At the DFT (PBE) level, CoNi2Ge6 [I4/mmm] (-0.5% biaxial strain in the (001) plane) shows an a-axis lattice constant of 4.030 Å, a unit-cell edge length c of 17.26 Å, a theoretical density of 7.254 g/cm^3, a ⟨d_NN⟩ of 2.464 Å, a shortest center-to-vertex distance in the Ni coordination polyhedron of 2.474 Å and a longest Ni–neighbour distance in the first coordination sphere of 2.496 Å. According to DFT-LDA, BaSnS2 [No. 14] has an a-axis lattice constant of 5.994 Å, a b-axis lattice constant of 11.87 Å, a unit-cell edge length c of 6.144 Å, a theoretical density of 4.907 g/cm^3, a ⟨d_NN⟩ of 2.666 Å and a ∠(a, c) of the conventional cell of 97.59 °. Experimentally, it has a = 6.092, b = 12.162, c = 6.246 Å (monoclinic, P21/c setting, powder XRD, on the paper's own axes) and a density of 4.65 g/cm³ (monoclinic, calculated from X-ray cell). At the DFT-LDA level, Pb2TiHfO6 [No. 25] (-2% biaxial strain in the (001) plane) shows an a-axis lattice constant of 3.902 Å, a b-axis lattice constant of 7.717 Å, a unit-cell edge length c of 4.261 Å, a theoretical density of 9.535 g/cm^3, a ⟨d_NN⟩ of 2.016 Å and a shortest center-to-vertex distance in the Ti coordination polyhedron of 1.767 Å. At the DFT (PBEsol) level, Hf4Zr3Sn [No. 25] shows an a-axis lattice constant of 3.192 Å, a b-axis lattice constant of 10.07 Å, a unit-cell edge length c of 5.418 Å, a theoretical density of 10.55 g/cm^3, a ⟨d_NN⟩ of 3.079 Å and a shortest center-to-vertex distance in the Hf coordination polyhedron of 3.053 Å. According to rev-vdW-DF2, PtZnO2 [No. 129] has an a-axis lattice constant of 4.001 Å, a unit-cell edge length c of 6.185 Å, a theoretical density of 9.809 g/cm^3, a ⟨d_NN⟩ of 2.061 Å, a shortest center-to-vertex distance in the O coordination polyhedron of 2.048 Å and a longest O–neighbour distance in the first coordination sphere of 2.099 Å. According to DFT (PBE), CdCrGe [Pnma] has an a-axis lattice constant of 7.027 Å, a b-axis lattice constant of 4.172 Å and a unit-cell edge length c of 7.500 Å. At the DFT (PBEsol) level, Mn3GaN [P4/mmm] (-1.5% biaxial strain in the (001) plane) (remark: not the ground state) shows an a-axis lattice constant of 3.689 Å, a unit-cell edge length c of 3.758 Å, a theoretical density of 8.071 g/cm^3, a ⟨d_NN⟩ of 2.004 Å, a shortest center-to-vertex distance in the Ga coordination polyhedron of 2.609 Å and a longest Ga–neighbour distance in the first coordination sphere of 2.633 Å. At the r2SCAN meta-GGA level, a nanosheet of HfSnS2Se2 (+2% uniaxial strain in its plane, at right angles to a shortest lattice vector) shows an a-axis lattice constant of 3.706 Å, a b-axis lattice constant of 6.669 Å, a ⟨d_NN⟩ of 2.576 Å, a thickness between the outermost atoms of 3.000 Å, a shortest center-to-vertex distance in the S coordination polyhedron of 2.493 Å and a longest S–neighbour distance in the first coordination sphere of 2.827 Å. According to DFT (PBEsol), C2Si3 [No. 8] (-3.6% uniaxial strain along [100]) has an a-axis lattice constant of 16.48 Å, a b-axis lattice constant of 3.149 Å, a unit-cell edge length c of 4.666 Å, a theoretical density of 3.070 g/cm^3, a ⟨d_NN⟩ of 1.819 Å and a shortest center-to-vertex distance in the C coordination polyhedron of 1.557 Å. At the DFT (PBE) level, TiO2 [No. 154] shows an a-axis lattice constant of 5.749 Å, a unit-cell edge length c of 6.317 Å, a theoretical density of 2.200 g/cm^3, a ⟨d_NN⟩ of 1.819 Å, a shortest center-to-vertex distance in the Ti coordination polyhedron of 1.819 Å and a longest Ti–neighbour distance in the first coordination sphere of 1.819 Å. When TiO2 (tetragonal) is measured, the density is 4.26 g/cm³ (colourless tetragonal form). At the DFT (PBE) level, TiWO5 [No. 26] (+1% biaxial strain in the (001) plane) shows an a-axis lattice constant of 3.527 Å, a b-axis lattice constant of 5.629 Å, a unit-cell edge length c of 11.87 Å, a theoretical density of 4.392 g/cm^3, a ⟨d_NN⟩ of 1.819 Å and a shortest center-to-vertex distance in the W coordination polyhedron of 1.750 Å. According to DFT (PBEsol), HfW3Mo2N6 [No. 164] (+2% biaxial strain in the (0001) plane) has an a-axis lattice constant of 2.912 Å, a unit-cell edge length c of 17.02 Å, a theoretical density of 13.37 g/cm^3, a ⟨d_NN⟩ of 2.191 Å, a shortest center-to-vertex distance in the Hf coordination polyhedron of 2.268 Å and a longest Hf–neighbour distance in the first coordination sphere of 2.268 Å. At the rev-vdW-DF2 level, InGaCl2Br2 [No. 12] (-2% biaxial strain in the (100) plane) shows an a-axis lattice constant of 11.73 Å, a b-axis lattice constant of 3.628 Å, a unit-cell edge length c of 8.008 Å, a theoretical density of 4.336 g/cm^3, a ⟨d_NN⟩ of 2.576 Å and a shortest center-to-vertex distance in the In coordination polyhedron of 3.136 Å. According to r2SCAN meta-GGA, ordered Cd0.75Zn0.25Te [No. 65] has an a-axis lattice constant of 8.626 Å, a b-axis lattice constant of 12.00 Å, a unit-cell edge length c of 4.272 Å, a theoretical density of 6.858 g/cm^3 and a ⟨d_NN⟩ of 2.845 Å. According to DFT (PBE), ZrMnNi [No. 38] has an a-axis lattice constant of 7.996 Å, a b-axis lattice constant of 4.922 Å and a unit-cell edge length c of 8.723 Å. According to DFT (PBE), a nanosheet of WTiMoS6 (+1% uniaxial strain in its plane, at right angles to a shortest lattice vector) has an a-axis lattice constant of 3.219 Å, a b-axis lattice constant of 17.03 Å, a ⟨d_NN⟩ of 2.409 Å, a thickness between the outermost atoms of 3.189 Å, a shortest center-to-vertex distance in the S coordination polyhedron of 2.392 Å and a longest S–neighbour distance in the first coordination sphere of 2.519 Å.